Calculated properties

Q: What does HSE06 give for scandium selenite (No. 176)?
A: The calculated E_gap is 5.7 eV.

Q: What does r2SCAN+D4 give for 3R-molybdenum diselenide (No. 160)?
A: The calculated E_gap is 1.0 eV.
As measured, MoSe2 (3-layer polytype, R3m) has an optical gap of 1.4 eV (nanostructure, 2 layers, 4 K, photoluminescence).

Q: What does DD-RSH-CAM with spin-orbit coupling give for KAgSe (P-6m2)?
A: The calculated E_gap is 1.3 eV.

Task: estimate the r²SCAN result for YMnNi (No. 62).
Answer: calculated E_gap 0.0 eV

Q: What does r²SCAN give for MgSn2F6 (Fdd2)?
A: The calculated E_gap is 4.3 eV.

Task: estimate the r²SCAN result for La3GeN (No. 123).
Answer: calculated E_gap 0.0 eV

Task: estimate the r2SCAN+U result for PbCoCl4 (No. 122).
Answer: calculated E_gap 3.3 eV

Task: estimate the PBE result for BaRhO3 (Pnma).
Answer: calculated E_gap 0.0 eV

Q: What does PBE give for LiMg2BC2 (P42/mnm)?
A: The calculated E_gap is 1.1 eV.

Q: What does r²SCAN give for L21 Co2ZrAl?
A: The calculated E_gap is 0.0 eV.

Q: What does HSE06 give for MgSiO3 post-perovskite (Cmcm)?
A: The calculated E_gap is 7.1 eV.
Experiment gives MgSiO3 (enstatite, Pbca) a band gap of 8.8 eV (300 K, normal-incidence specular reflectance).

Q: What does PBE give for Nb5Si3B (P63/mcm)?
A: The calculated E_gap is 0.0 eV.

Q: What does PBE give for Ta3Ru2Ir5Cu10 (No. 123) (spin-restricted)?
A: The calculated E_gap is 0.0 eV.

Q: What does HSE06 give for CrVF5 (No. 15)?
A: The calculated E_gap is 2.9 eV.

Q: What does PBE give for Y2PtTe2 (R-3m)?
A: The calculated E_gap is 0.0 eV.

Q: What does PBE give for PbAlB2O5F (No. 31)?
A: The calculated E_gap is 3.0 eV.

Q: What does HSE06 give for Cs2GeBr6 (No. 225)?
A: The calculated E_gap is 1.8 eV.

Q: What does r²SCAN give for TiMnPd2 (I4/mmm)?
A: The calculated E_gap is 0.0 eV.

Q: What does HSE06 give for NaMgBi (No. 36)?
A: The calculated E_gap is 0.3 eV.

Q: What does HSE06 give for thallous iodate (No. 62)?
A: The calculated E_gap is 3.7 eV.

Q: What does HSE06 give for Rb2AgLaBr6 (No. 225)?
A: The calculated E_gap is 4.4 eV.

Q: What does r²SCAN give for YNi2O4 (No. 88)?
A: The calculated E_gap is 0.0 eV.

Task: estimate the r2SCAN+U result for Mn2Fe3F15 (No. 5).
Answer: calculated E_gap 1.2 eV

Task: estimate the r²SCAN result for U4Ru7Ge6 (No. 229).
Answer: calculated E_gap 0.0 eV